First-principles data

formula	symmetry	theory	mean atomic volume [Å3/atom]	experiment
orthorhombic SbTeI	Pnma	optB86b-vdW	36.4	SbTeI (C2/m): volume = 34.63 Å³/atom (diffraction)
monoclinic MnSrO2	P21/c	r2SCAN+U	15.6	-
zinc-blende AgF	-	r2SCAN	19.1	AgF (Fm-3m): volume = 14.89 Å³/atom (diffraction)
YNi2Ga2	I4/mmm	r2SCAN	16.1	-
Ba2MgBi6	Fm-3m	r2SCAN+rVV10	33.7	-
cubic ScAgTl2I6	Fm-3m	r2SCAN	39.7	-
monoclinic TiHg2LiF6	C2	r2SCAN+U	16.3	-
Al2CO	Pmc21	r2SCAN	11.1	-